Computed values

Within r2SCAN+U, Fe$_{5}$Cu$_{2}$Li$_{5}$O$_{12}$ in C2 is found to have a bulk modulus of 136 GPa. Within r2SCAN+rVV10, TiTa6Mo5 in P4/mmm is found to have a bulk modulus of 225 GPa. InZnGeAs$_{3}$ in Cm was studied in r2SCAN+rVV10 (remark: only rough, in a semimetal), where its ratio of the second-greatest to the greatest of the three principal plasma energies equals 0.62. ilmenite-type MgGeO3 in R-3 was studied in DD-RSH-CAM with spin-orbit coupling, where its theoretical band gap equals 7.67 eV. In the lab, MgGeO3 (Pbca) shows an optical gap of 5.68 eV (polycrystal, 295 K, diffuse reflectance). Within DFT-HSE06, Sn$_{2}$Ni$_{2}$NbSc in R3m is found to have a theoretical band gap of 0.64 eV. Zr$_{3}$C$_{2}$Bi in P6$_{3}$/mmc was studied in Eliashberg theory (on r2SCAN's linear response, with PBEsol's spin-orbit correction), where its product of λ and the phonons' mean square energy in r2SCAN, with any correction for spin-orbit coupling equals 353 meV² and its logarithmic mean energy of the phonons that couple equals 15.8 meV. In$_{5}$Sc$_{3}$ in Cmmm was studied in DFT-r2SCAN, where its bulk modulus equals 70 GPa. Within r2SCAN, at 300 K with vibrations, FeCo2 in P4/mmm is found to have a volume at 300 K with vibrations by r2SCAN of 11.37 Å³ per atom.